{"formula": "cubic Dy2O3", "case": "O interstitial (O_i), defect formation energy minimized over growth conditions", "xc": "r2SCAN with HSE06 band edges", "formation energy with the Fermi level at midgap [eV]": 0.20}
{"formula": "bismuth copper sulfide (BiCu3S3)", "sg": "P212121", "case": "(010) slab, CuS termination above Cu, from the bulk band edges", "xc": "r2SCAN", "valence band maximum below the vacuum level [eV]": 5.2, "lab value": "BiCu3S3 (P212121): ionisation energy 4.98 eV (XPS)"}
{"formula": "scandium hafnium nitride (ScHfN2)", "sg": "P4/mmm", "case": "(100) slab, half a plane of HfN termination above ScN", "xc": "r2SCAN", "WF [eV]": 2.1}
{"formula": "monoclinic HfO2", "sg": "P21/c", "case": "complex formed by S substituting for O and Y substituting for Hf (SO–YHf)", "xc": "HSE06", "remark": "S_O–Y_Hf(+7) may not be converged; the host may rearrange around S_O–Y_Hf(+5); S_O–Y_Hf(+5) may not be converged; a level of S_O–Y_Hf may be missing", "(+7/+5) level relative to the valence band maximum [eV]": 0.42, "(+7/+5) level's depth below the conduction band minimum [eV]": 5.27}
{"formula": "MgW0.35Mo0.65O4", "sg": "P2/c", "case": "random alloy", "xc": "HSE06", "calculated electronic band gap [eV]": 4.1}
{"formula": "orthorhombic BaSi2", "sg": "Pnma", "case": "(010) slab, Si termination above Ba2Si2, from the bulk band edges", "xc": "HSE06", "CBM depth below vacuum [eV]": 2.8, "lab value": "BaSi2 (Pnma): electron affinity 3.2 eV (film)"}
{"formula": "Mg2Sn2As3P", "sg": "C2", "case": "Nd substituting for Mg (NdMg), defect formation energy minimized over growth conditions", "xc": "r2SCAN+rVV10 with HSE06 band edges", "charge-state +1 formation energy (E_F at the VB maximum) [eV]": 1.06, "charge-state 0 formation energy (E_F at the VB maximum) [eV]": 2.53, "charge-state -1 formation energy (E_F at the VB maximum) [eV]": 4.32}
{"formula": "Ta3AlC2 MAX phase", "case": "dilute-limit La incorporation", "xc": "r2SCAN", "remark": "it replaces Ta; with a chemical potential of -1.0 eV for the replaced atom", "enthalpy of dissolution of the solute from its elemental form [eV]": 2.63}
{"formula": "barium scandium oxide (Ba3Sc4O9)", "sg": "R-3m", "case": "(01-12) slab, BaO termination above O, from the bulk band edges", "xc": "HSE06", "valence band maximum below the vacuum level [eV]": 4.9}
{"formula": "magnesium cadmium oxide (Mg2CdO3)", "sg": "P-3m1", "case": "O vacancy (VO), Wyckoff position 2d (1/3, 2/3, 0.81)", "xc": "DD-RSH-CAM", "remark": "further charges may be stable", "(+2/+1) level relative to the valence band maximum [eV]": 2.87, "(+2/+1) level's depth below the conduction band minimum [eV]": 2.12, "(+1/0) level relative to the valence band maximum [eV]": 3.22, "(+1/0) level's depth below the conduction band minimum [eV]": 1.78}
{"formula": "B2 RhBe", "case": "(100) slab, Rh termination above Be", "xc": "r2SCAN", "WF [eV]": 4.3}
{"formula": "Cu2CoB2O6", "sg": "P21/c", "case": "(10-1) slab, O termination above 2 Cu and 2 O, from the bulk band edges", "xc": "r2SCAN+U", "valence band maximum below the vacuum level [eV]": 6.0}
{"formula": "La2OSeF2", "sg": "R-3m", "case": "neutral O vacancy (VO), O-rich", "xc": "r2SCAN", "formation energy of the unrelaxed defect [eV]": 6.88, "change in net magnetic moment [Bohr magnetons]": 0.0}
{"formula": "tetragonal PbTiO3", "case": "Cl substituting for O (ClO), 1b lattice site, (x, y, z) = (0.5, 0.5, 0.84), growth limit where this defect forms most easily", "xc": "r2SCAN with HSE06 band edges", "remark": "further charges may be stable", "charge-state +1 formation energy (E_F at the VB maximum) [eV]": -0.27, "charge-state 0 formation energy (E_F at the VB maximum) [eV]": 2.33}
{"formula": "calcium magnesium arsenide (CaMg2As2)", "sg": "P-3m1", "case": "Co substituting for Mg (CoMg)", "xc": "r2SCAN with HSE06 band edges", "E_ZPL (hole capture, initial charge -1) [eV]": 1.17, "relaxation energy E_rel (hole capture, initial charge -1) [eV]": 0.24, "average phonon energy ⟨ħω⟩ for hole trapping at a defect of charge -1 [meV]": 27, "lower limit of the Huang-Rhys parameter for hole capture at q = -1": 9.0, "classical activation barrier to radiationless hole capture at a centre of charge -1 [eV]": 0.88, "peak photon energy emitted if hole capture by the -1 charge state is radiative [eV]": 0.93}
{"formula": "Ca3TaO6", "sg": "R-3", "case": "(21-31) surface, ending in half a plane of O over Ta, 2 O and O", "xc": "r2SCAN", "WF [eV]": 6.2}